Simulation summary

Mg6GeO8 [Fm-3m, cubic] by r²SCAN+rVV10 (remark: doubtful) -> reciprocal of the direction-averaged inverse hole effective mass 1.227 m0
ordered Mg0.25Zn0.75Ni [P4/mmm, tetragonal] by MACE-MPA-0 (machine-learned potential) -> average volume per atom 12.5 Å^3/atom
CI3F [Pnma, orthorhombic], at p = 4.5 GPa by PBE0 -> computed direct gap E_g,dir 3.392 eV
NaCaTlSn [F-43m, cubic] by PET-OMat-S (machine-learned potential) -> bulk modulus B 28 GPa
CaNi2AlIn [I-4m2, tetragonal] by MACE-MPA-0 (machine-learned potential) -> bulk modulus B 69 GPa
dicobalt boride (Co2B) [I4/mcm, tetragonal], uniaxially strained by -0.5% along [110] by HSE (remark: doubtful) -> average volume per atom 8.7 Å^3/atom; vs expt.: unstrained Co2B (I4/mcm): volume 8.85 Å³/atom (diffraction)
Ag2SbAlSe4 [Ama2, orthorhombic] by r²SCAN -> computed direct gap E_g,dir 0.795 eV
rubidium tantalate (RbTaO3) [Pm-3m, cubic], keeping the KTaO3 lattice by HSE (remark: doubtful) -> reciprocal of the direction-averaged inverse hole effective mass 1.335 m0
IrBiO4 [C2/c] by r²SCAN -> lattice parameter a 12.02 Å, b-axis lattice constant 4.840 Å, length of lattice vector c 5.331 Å, density 10.39 g/cm3, average distance from each atom to its closest neighbor 1.992 Å, conventional unit-cell parameter β 106.5 deg
ordered Ge0.75Si0.25 [C2/m, monoclinic], +1.5% [100] uniaxial strain, lateral dimensions fixed by HSE06@PBE -> computed direct gap E_g,dir 1.079 eV
Co3Zn4 [R-3m, rhombohedral] by GGA-PBEsol (remark: doubtful: the cells may differ in a second way, such as a distortion that only some of them made, so their differences needn't come from the stated change) -> average volume per atom 12.0 Å^3/atom
Ga2CrTeO8 [Cmmm], +2.4% biaxial strain in the (001) plane by r²SCAN -> largest atomic spin magnetic moment 2.141 μ_B, average in-plane stress (tensile positive) 8.425 GPa